crystal; symmetry; lab value; method; result
K2LiScF6; P-3m1; -; HSE; "theoretical least direct gap 8.88 eV; density 2.61 g/cm³; energy above competing phases 72 meV/atom"
CsCdP; P63/mmc; -; r²SCAN+rVV10; energy above competing phases 30 meV/atom
LaSBr; P21/c; -; vdW-DF3-opt2; formation energy -2.21 eV/atom
Lu10MgMn12C18; I-43m, no. 217; -; r²SCAN; formation energy -0.36 eV/atom
MnInO3; P63cm; -; a learned potential, Reuss's bound at 300 K, on a structure that the potential relaxed and DFT didn't; Reuss bulk modulus at 300 K by a learned potential 183.1 GPa
cesium pentazolate (CsN5); Cm, no. 8; -; HSE; magnetic moment 0.00 μB/atom
NbFe4As2; P42/mnm; -; r²SCAN; formation energy -0.10 eV/atom
KScS2; R-3m, no. 166; -; r²SCAN; "density 2.67 g/cm³; cohesive energy 4.73 eV/atom"
CrRh; P4/mmm; -; r²SCAN; "largest atomic moment 2.91 μB; magnetisation 0.00 T; size of the spin polarisation at Fermi level 0.0 %; lead of parallel spins over the best other order -224 meV per magnetic atom"
Cs4CoO2Te; Imm2, no. 44; -; r²SCAN; formation energy -1.18 eV/atom
Heusler LuPd2Pb; Fm-3m; -; r²SCAN; magnetic moment 0.00 μB/atom
lithium manganese(III) oxide (LiMnO2); C2/c, no. 15; -; r²SCAN; magnetic moment 0.00 μB/atom
Si3O5(OH)2; C2, no. 5; Si3O5(OH)2 (silhydrite): density 2.116 g/cm³ (calculated from unit cell, X-ray); r²SCAN+rVV10; "density 2.39 g/cm³; energy above competing phases 26 meV/atom; cohesive energy 5.79 eV/atom"
Be3BC; R-3m; -; r²SCAN; "shear modulus 198 GPa; Young's modulus 446 GPa"
U2SbN2; I4/mmm, no. 139; density 11.116 g/cm³ ((Na0.25Bi0.75)2O2Cl type, X-ray density); GGA-PBE; "density 11.25 g/cm³; energy above competing phases -155 meV/atom; cohesive energy 6.34 eV/atom; states at Fermi level 1.44 per eV per atom"
CeRhAl4Si2; P4/mmm, no. 123; band gap 0 eV (a metal, no gap); r²SCAN; theoretical band gap 0.00 eV